First-principles data

compound, space group, case, theory, result, lab value
Bi2O3, P31c, -2.4% biaxial strain in the (0001) plane, PBEsol, out-of-plane strain normal to (0001) 0.661 %, -
dimercury diiodide, I4/mmm, -3% (001) biaxial strain, HSE06+D3, theoretical energy gap 2.21 eV, "HgI (I4/mmm): band gap 2.37 eV (at 300 K, by optical absorption, on a single crystal)"
La3NbO7, Pnma, -2.4% biaxial strain in the (100) plane, r2SCAN, longest O bond length in the first coordination shell 2.437 Å; out-of-plane strain normal to (100) 1.958 %, -
PoSbBr, P3m1, -, vdW-DF-cx, frequency of the lowest Γ-point optical mode (negative values denote imaginary frequencies) 78.74 cm-1, -